Computed values

Compound & Space group & Method & Remark & Volume [Å3/atom] & measured \\
\hline
SnTe$_{8}$Ti$_{4}$ & F$\bar{4}$3m & PBEsol & - & 27 & - \\
CsHgBrICl & P21/m & HSE06 & - & 47 & - \\
Nb2MoW5 & Immm & MACE-MPA-0 (machine-learned potential) & - & 16 & - \\
CdSe$_{2}$Te$_{2}$Zn$_{3}$ & Cm & MACE-MPA-0 (machine-learned potential) & - & 28 & - \\
ScCoPt2 & P4/mmm & r2SCAN & - & 15 & - \\
Bi$_{2}$In$_{2}$S$_{3}$Te$_{3}$ & Pm & SCAN+rVV10 & - & 29 & - \\
Hf$_{2}$La$_{2}$O$_{5}$Se$_{2}$ & I4/mmm & r2SCAN & - & 19 & - \\
O$_{8}$Si$_{2}$TiZr & I$\bar{4}$m2 & r2SCAN & - & 10 & - \\
Ba$_{4}$Se$_{3}$Te & Pmmm & PBEsol & - & 37 & - \\
ErFe₂B₂ & I4/mmm & r2SCAN & doubtful & 11 & volume 11.60 Å³/atom (diffraction) \\
Rb2Na3Br5 & C2/m & PET-OMat-S (machine-learned potential) & - & 34 & - \\
Cs$_{3}$HO$_{8}$Se$_{2}$ phase III & - & HSE06 & - & 21 & Cs3HO8Se2 (P21/m): volume 18.88 Å³/atom (diffraction) \\